First-principles data

Sr(NO3)2 [Pa-3, No. 205] / DD-r2SCANH with spin-orbit coupling / DD-r²SCANH direct–fundamental gap difference Eg,dir − Eg: 0.00 eV
Zr5CuSn3 [P63/mcm, No. 193], (0001)-oriented surface / r2SCAN / surface energy σ: 1.59 J/m2
IrTaO4 [I41md, No. 109] / r2SCAN / mean atomic volume: 11.3 A^3/atom
La7Ag8GaO16 [R-3m, No. 166], no spin / B3LYP / mean atomic volume: 19.1 A^3/atom
Mg2TeSe [R3m, No. 160] / r2SCAN+rVV10 / bulk modulus B: 43 GPa
Ti2NbGe2 [P4/mbm, No. 127] / r2SCAN / density: 6.87 g/cm^3 / ΔE vs. competing phases: 19 meV per atom / cohesive energy Ec: 5.39 eV/atom / total DOS at the Fermi energy: 0.47 per eV per atom
MnCo3 [Fm-3m] / r2SCAN / maximum magnetic moment on an individual atom: 3.36 μB / magnetisation μ0M: 2.30 T / Fermi-level spin polarization magnitude: 55 % / E(lowest non-FM order) − E(FM): 200 meV per magnetic atom; vs measured: Co0.75Mn0.25 (alloy, Fm-3m): ordered moment 0.6 μB (for Co, average moment), saturation moment per atom 0.5 μB (magnetisation)
Ta2V2C3 [C2/m, No. 12] / r2SCAN / formation energy: -0.68 eV/atom
Ca3Al2Si3O12 [Ia-3d, No. 230] / HSE06 / calculated Eg: 7.06 eV
RhPd7 [R-3m, No. 166] / r2SCAN / average formation energy E_f for a vacancy set: 1.23 eV
InGa2AlO6 [Cm, No. 8] / r2SCAN+rVV10 / formation energy: -2.34 eV/atom
Y3C [C2/m] / r2SCAN+D4 / density: 4.48 g/cm^3 / ΔE vs. competing phases: 53 meV per atom / total DOS at the Fermi energy: 0.63 per eV per atom
Zr2ZnAs [P21/m, No. 11] / r2SCAN / magnetic moment: 0.00 μB/atom
Sc2Zr3Ge4 [P21/c, No. 14] / r2SCAN / modulus of rigidity: 62 GPa / Young's modulus E: 158 GPa
orthorhombic LaGaO3 / HSE06 / Nv*K* (electrons, HSE06): 1 / effective mass m* of electrons along the axis of smallest mass from the HSE06 hybrid functional: 0.39 m_0 / effective mass m* of electrons along the axis of largest mass from the HSE06 hybrid functional: 0.56 m_0 / min[E_CB2(k) − E_CB1(k)] for k near the CBM (HSE06): 0.69 eV / assured n-type complexity factor calculated with the HSE06 hybrid functional: 1 / assured electron density-of-states effective mass (HSE06): 0.47 m_0
CaGa2O4 [P21/c] / an optimally tuned hybrid with spin-orbit coupling / calculated Eg: 6.08 eV
MgNi2Bi4 [Cmcm, No. 63] / r2SCAN+rVV10 / magnetic moment: 0.00 μB/atom
Zn2Ge2AsP3 [C2], (101) surface / r2SCAN / surface energy σ: 0.88 J/m2
Ni4Cu4Zn [I4/mmm] / r2SCAN / maximum magnetic moment on an individual atom: 0.38 μB / magnetisation μ0M: 0.00 T / Fermi-level spin polarization magnitude: 0.00 % / E(lowest non-FM order) − E(FM): -6 meV per magnetic atom
Ag2Ti4O9 [C2/m, No. 12] / r2SCAN / depth of the electron polaron state below the conduction band minimum: 0.95 eV / electron self-trapping energy: 0.26 eV
MgSn(BO3)2 [R-3, No. 148] / r2SCAN+rVV10 / density: 4.56 g/cm^3 / ΔE vs. competing phases: -30 meV per atom / cohesive energy Ec: 6.07 eV/atom
Ba2CdS3 [Pnma, No. 62] / r2SCAN+rVV10 / bulk modulus B: 47 GPa
Li2Mn3I8 [R-3m, No. 166] / r2SCAN+rVV10 / formation energy: -0.94 eV/atom
ZrRh3B [Pm-3m, No. 221] / r2SCAN (remark: +1.50 eV on another face) / E_ads(H) − E_ads(S) (r2SCAN): 2.83 eV